First-principles data

SrTiO3 in Amm2 (+1.6% uniaxial strain along [100], other dimensions held) was studied in HSE06, where its theoretical energy gap equals 3.37 eV. When unstrained SrTiO3 (Pm-3m) is measured, the band gap is 3.24 eV (powder, diffuse reflectance).
KAgO in No. 139 was studied in PET-OMAD-S (machine-learned potential), where its B_0 equals 31 GPa.
Within r²SCAN, CdZn3S3Se in No. 8 (-0.8% biaxial strain in the (001) plane) is found to have a lowest zone-center optical phonon frequency (negative if imaginary) of 50.62 cm^-1, an average electronic part of the relative permittivity of 5.628 and an orientationally averaged refractive index in the long-wavelength limit of 2.373.
FeAl in Pm-3m was studied in RPBE, where its net magnetic moment μ equals 0.36 Bohr magnetons per atom.
Within SevenNet-l3i5+D3(BJ) (machine-learned potential), antifluorite rubidium sulphide in No. 225 is found to have a formation enthalpy of -1.13 eV per atom. In experiments on it, the formation enthalpy is -83.2 kcal/mol (298 K).
Within GW (G0W0 from PBE), CaSnO2Se in No. 38 (at 10 GPa) is found to have a theoretical direct band gap of 1.807 eV.
InP2N3 in Cm was studied in GW (G0W0 from PBE), where its theoretical energy gap equals 1.28 eV.
Within MACE-MPA-0+D3(BJ) (machine-learned potential), Sr3ZnO4 in No. 221 (remark: without LO-TO splitting) is found to have an ω_max(Γ) of 354 cm^-1.
MoCrAl in No. 107 was studied in optB88-vdW, where its density of states within about 0.2 eV of the Fermi energy equals 0.882 states/eV per atom and its Fermi velocity averaged over the Fermi surface equals 2.822 10⁵ m/s.
CsLaMoO5 in P4/nmm was studied in PBEsol, where its B_0 equals 38 GPa.
A nanosheet of HfSSe (on the lattice of PtSSe) was studied in PBE, where its theoretical energy gap equals 0.67 eV.
Within PBEsol, CrS2 (chromium disulfide) in No. 227 is found to have a volume of 16.8 Å³/atom.
Within r²SCAN, NaFeGeO4 in No. 198 is found to have a net magnetic moment μ of 0.00 Bohr magnetons per atom.
Mo (molybdenum) in No. 139 was studied in PBE (remark: doubtful), where its highest Γ-point phonon frequency of the simulation cell equals 271.9 cm^-1.
Within r²SCAN, InGa4P4Sb in R3m (-0.5% uniaxial strain along [0001]) is found to have a volume of 22.9 Å³/atom.
In3Al2P2As3 in No. 160 was studied in PBEsol, where its volume equals 24.9 Å³/atom.